First-principles data

Sc2InN3 in P21/m, monoclinic was studied in PBEsol, where its volume equals 11.7 Å³ per atom.
Within SevenNet-0 (machine-learned potential), ScSnTe in P4/nmm, tetragonal (ε_biax = +1% in the (001) plane) is found to have a volume of 25.6 Å³ per atom.
Within LDA, magnesium germanium phosphide in I-42d, tetragonal is found to have a volume of 21.4 Å³ per atom.
Sr2CuIrIn4 in Amm2, orthorhombic was studied in PBEsol, where its volume equals 23.4 Å³ per atom.
Within HSE06, Al2Si2S5O in Cm, monoclinic is found to have a volume of 17.5 Å³ per atom.
Within r2SCAN, barium bromoiodide in Pnma, orthorhombic is found to have a volume of 38.0 Å³ per atom.
Within PBEsol, RaBaSrSe3 in C2/m, monoclinic (remark: doubtful: it relaxed to a cell whose proportions differ from the given one's by over 8%) is found to have a volume of 34.4 Å³ per atom.
Within PBEsol, ZnSiN2 in P3m1 (+0.75% uniaxial strain along [11-20]) is found to have a volume of 10.5 Å³ per atom.
Within r2SCAN, TaPd5 in Cmmm, orthorhombic (ε_biax = +2.4% in the (010) plane) is found to have a volume of 15.4 Å³ per atom.
Within LDA, rhodium(III) bromide in C2/m, monoclinic (P = 1 GPa) is found to have a volume of 23.5 Å³ per atom.
molybdenum triselenide in Imma, orthorhombic was studied in r²SCAN+SOC, where its volume equals 23.0 Å³ per atom.
Experiment gives unstrained MoP (P-6m2) a volume of 14.35 Å³/atom (diffraction). Within HSE06, molybdenum phosphide in P-6m2, hexagonal (ε_biax = -1.5% in the (11-20) plane) is found to have a volume of 13.8 Å³ per atom.
Within SevenNet-l3i5 (machine-learned potential), K2PdS2 in Cmc21, orthorhombic is found to have a volume of 25.6 Å³ per atom.
As measured, GaAs (F-43m) has a volume of 22.59 Å³/atom (diffraction). Within MACE-MPA-0 (machine-learned potential), gallium arsenide in P63/mmc, hexagonal is found to have a volume of 19.5 Å³ per atom.
ordered In0.5Ga0.5Se in R-3m, rhombohedral was studied in PBEsol, where its volume equals 22.4 Å³ per atom.
Mg2ZnN2 in C2/m, monoclinic was studied in PBEsol, where its volume equals 13.2 Å³ per atom.